| Crystal | Space group | Functional | ΔE<sub>f</sub> [eV per atom] | experiment |
|---|---|---|---|---|
| Fe3Se4 | C2/m | r2SCAN | -0.33 | formation enthalpy -235 kJ/mol, or -0.3479 eV/atom (powder, 298.15 K, assessed thermochemical data) |
| Mn<sub>5</sub>Fe<sub>2</sub> | C2/c, monoclinic | r2SCAN | 0.08 | - |
| MnTe | F-43m | r2SCAN+rVV10 | -0.54 | MnTe (P63/mmc): formation enthalpy -26.6 kcal/mol (298 K, calorimetry) |
| PdAl<sub>3</sub>F<sub>12</sub> | P-1, triclinic | r2SCAN | -3.23 | - |
| B<sub>4</sub>AsP<sub>3</sub> | Pmn2<sub>1</sub>, orthorhombic | r2SCAN+rVV10 | -0.38 | - |
| TbEr3Br6 | P2/m | r2SCAN+rVV10 | -1.71 | - |
| Ac<sub>2</sub>Al<sub>9</sub> | I4/mmm, tetragonal | r2SCAN | -0.30 | - |
| Cs<sub>2</sub>CaGeO<sub>4</sub> | I-4, tetragonal | r2SCAN | -2.22 | - |
| Ta2Ir2GeSi | P-4m2 | r2SCAN | -0.77 | - |
| AcB<sub>6</sub> | Pm-3m, cubic | PBEsol | -0.55 | - |
| Ac<sub>5</sub>Ni<sub>6</sub>Rh<sub>4</sub>B<sub>10</sub>C<sub>5</sub> | I-4m2, tetragonal | r2SCAN | -0.47 | - |
| OsRh<sub>2</sub>Ir<sub>3</sub> | Cmmm, orthorhombic | r2SCAN | -0.02 | - |